| Crystal | Symmetry | Theory | Remark | Result | measured |
|---|---|---|---|---|---|
| tetragonal Mn$_{2}$RhSn | #119 | DFT-r2SCAN | - | largest atomic moment 3.88 μB; magnetisation 0.00 T; size of the spin polarisation at Fermi level 0.00 %; lead of parallel spins over the best other order -136 meV per magnetic atom | ordered moment 3.47 μB (inverse tetragonal Heusler, for Mn, 1.8 K, powder neutron diffraction), saturation moment per atom 0.4925 μB (inverse tetragonal Heusler, 1.8 K, SQUID magnetometry) |
| Nb3Fe10Ga7 | Immm | DFT-r2SCAN | - | largest atomic moment 2.39 μB; magnetisation 0.00 T; size of the spin polarisation at Fermi level 0.00 %; lead of parallel spins over the best other order -99 meV per magnetic atom | - |
| O4 Ru1 Zr1 | #2 | DFT-r2SCAN | - | largest atomic moment 1.10 μB; magnetisation 0.01 T; size of the spin polarisation at Fermi level 2 % | - |
| Hf1 O4 Tc1 | #13 | DFT-r2SCAN | - | largest atomic moment 1.70 μB; magnetisation 0.00 T; lead of parallel spins over the best other order -31 meV per magnetic atom | - |
| I6 Mn2 V1 | #58 | r2SCAN+U+rVV10 | - | largest atomic moment 4.60 μB; magnetisation 0.00 T; lead of parallel spins over the best other order -9 meV per magnetic atom | - |
| Li11 Ni13 O32 | #155 | DFT-r2SCAN | - | largest atomic moment 0.07 μB; magnetisation 0.02 T; size of the spin polarisation at Fermi level 87 %; lead of parallel spins over the best other order 6 meV per magnetic atom | - |
| Fe3 N1 Pd1 | #221 | DFT-r2SCAN | - | largest atomic moment 2.70 μB; magnetisation 1.80 T; size of the spin polarisation at Fermi level 80 %; lead of parallel spins over the best other order 115 meV per magnetic atom | - |
| B6 Ga1 Mn22 | #225 | DFT-r2SCAN | the magnetic order is undecided | largest atomic moment 3.55 μB; magnetisation 0.12 T; size of the spin polarisation at Fermi level 29 % | - |
| Al2 Ca1 O12 Ta4 Y1 | #47 | r2SCANh | - | largest atomic moment 0.12 μB; magnetisation 0.01 T | - |
| Cu2 Ir1 O4 | #10 | DFT-r2SCAN | - | largest atomic moment 0.57 μB; magnetisation 0.00 T; size of the spin polarisation at Fermi level 0.00 %; lead of parallel spins over the best other order -51 meV per magnetic atom | - |
| As2 Ba3 Mn2 Te2 | #62 | r2SCAN+rVV10 | - | largest atomic moment 4.07 μB; magnetisation 0.00 T; lead of parallel spins over the best other order -192 meV per magnetic atom | - |
| MnIr4Ga3 | R-3m | DFT-r2SCAN | the magnetic order is undecided | largest atomic moment 3.88 μB; magnetisation 0.00 T; size of the spin polarisation at Fermi level 0.00 %; lead of parallel spins over the best other order -2 meV per magnetic atom | - |